Computed values

La(OH)2Cl [Pnma] by HSE06 hybrid DFT => calculated band gap 6.33 eV
Pd5SnGe [No. 123] by HSE06 hybrid DFT => calculated band gap 0.00 eV
Cr2Zn2Al7 [No. 12] by r2SCAN meta-GGA => calculated band gap 0.00 eV
rubidium fluoride (RbF) [No. 221] by HSE06 hybrid DFT => calculated band gap 8.40 eV; vs lab value: RbF (Fm-3m): optical gap = 9.5 eV (lowest absorption peak)
C40H26K2O8 [No. 15] by HSE06 hybrid DFT => calculated band gap 3.35 eV
La3SbSe2 [No. 71] by HSE06 hybrid DFT => calculated band gap 0.00 eV
CsGaF4 [No. 123] by r2SCAN meta-GGA => calculated band gap 6.43 eV
YSc2ZnC [No. 123] by r2SCAN meta-GGA => calculated band gap 0.00 eV